Calculated properties

| crystal | space group | case | functional | result | expt. |
|---|---|---|---|---|---|
| CrNbN$_{2}$ | P6$_{3}$/mmc | - | r2SCAN | formation energy -1.1 eV/atom | - |
| AcSbSe | P4/nmm | - | r2SCAN | net magnetic moment 0.0 μB/atom | - |
| cesium hydrogen difluoride | Pmn2$_{1}$ | - | r2SCAN | density 3.67 g/cm³; energy above competing phases 22 meV/atom; cohesive energy 3.58 eV/atom | CsHF2 (I4/mcm): density 3.86 g/cm³ |
| SrBiI | I4/mmm | - | r2SCAN+rVV10 | calculated band gap 0.0 eV | - |
| molybdenum dihydride | P6$_{3}$mc | - | PBE | calculated band gap 0.0 eV | - |
| geikielite (MgTiO3) | R-3 | no spin | r2SCAN+rVV10 | volume 10 Å³/atom | MgTiO3 (R-3): volume 10.25 Å³/atom (diffraction) |
| NaAgO | I4/mmm | - | r2SCAN | density-of-states mass of the electrons 0.665 mₑ; electron mass in the lightest direction 0.474 mₑ; electron mass in the heaviest direction 1.441 mₑ; electrons' distance to the next band at their edge 1.52 eV; density-of-states mass of the holes 4.113 mₑ; hole mass in the lightest direction 2.617 mₑ | - |
| CsBr2Cl | Pmma | - | r2SCAN+rVV10 | highest vibration at the zone centre, without the longitudinal shift 250 cm⁻¹ | - |
| NbCoP2 | P63/mmc | - | anisotropic Eliashberg theory in PBEsol | superconducting temperature by anisotropic Eliashberg theory 0.0 K | - |
| LiMg$_{2}$In$_{2}$ | Cmcm | - | a learned potential, on slabs that it relaxed and DFT didn't | mean surface energy of the equilibrium shape, from slabs that a learned potential relaxed and DFT didn't 0.68 J/m²; share of the equilibrium shape on its main form of face, from slabs that a learned potential relaxed and DFT didn't 32 %; flatness of the equilibrium shape, from slabs that a learned potential relaxed and DFT didn't 1.07; elongation of the equilibrium shape, from slabs that a learned potential relaxed and DFT didn't 1.01; sphericity of the equilibrium shape, from slabs that a learned potential relaxed and DFT didn't 0.94 | - |
| rubidium hexachloroantimonate(V) | C2/c | - | r2SCAN+rVV10 | formation energy -1.4 eV/atom | - |
| cesium hexafluoroplatinate(IV) | P$\bar{3}$m1 | - | r2SCAN | density 5.67 g/cm³; energy above competing phases -70 meV/atom; cohesive energy 3.77 eV/atom | - |
| Sr$_{2}$RhH$_{4}$ | I4/mmm | - | phonons alone in PBEsol, at 300 K | mean free path of electrons at 300 K 14.0 nm | - |
| GaAl$_{4}$Sb$_{5}$O$_{20}$ | I4$_{1}$md | - | r2SCAN | density 5.93 g/cm³; energy above competing phases 1 meV/atom; cohesive energy 5.10 eV/atom | - |
| Bi$_{2}$InS$_{4}$Cl | C2/m | - | r2SCAN+rVV10, averaged at 300 K | mean hole mass 2.00 mₑ | - |
| NaBiSe2 | I41/amd | - | r2SCAN+rVV10 | volume 26 Å³/atom | - |
| stannite Cu$_{2}$ZnSiTe$_{4}$ | I$\bar{4}$2m | - | r2SCAN | electron mass in the lightest direction 0.21 mₑ; electron mass in the heaviest direction 0.29 mₑ; density-of-states mass of the electrons 0.37 mₑ; electrons' distance to the next band at their edge 1.19 eV; electrons' least distance to the next band, among the states near their edge 0.81 eV; hole mass in the lightest direction 0.43 mₑ | - |
| Ge$_{3}$(PO$_{4}$)Cl$_{3}$ | R3 | - | r2SCAN+rVV10 | density 3.04 g/cm³; energy above competing phases 58 meV/atom; cohesive energy 4.31 eV/atom | - |
| LiHCl$_{2}$ | R$\bar{3}$m | - | HSE06 | calculated least direct gap 7.41 eV | - |
| cesium dithionate | P6$_{3}$mc | - | r2SCAN | density 3.47 g/cm³; energy above competing phases 18 meV/atom; cohesive energy 4.22 eV/atom | Cs2S2O6 (hexagonal K1_2, P6322): density 3.49 g/cm³ |
| RbRuHgAs | P4/nmm | - | PBEsol | volume 26 Å³/atom | - |
| palladium thiophosphate | P$\bar{3}$m1 | - | optB86b-vdW | volume 23 Å³/atom | volume 22.54 Å³/atom (diffraction) |
| NbSeCl$_{3}$ | P2/c | - | HSE06 | calculated band gap 1.8 eV | - |
| Sr$_{2}$Ti$_{3}$O$_{8}$ | C2/m | - | r2SCAN | formation energy -3.4 eV/atom | - |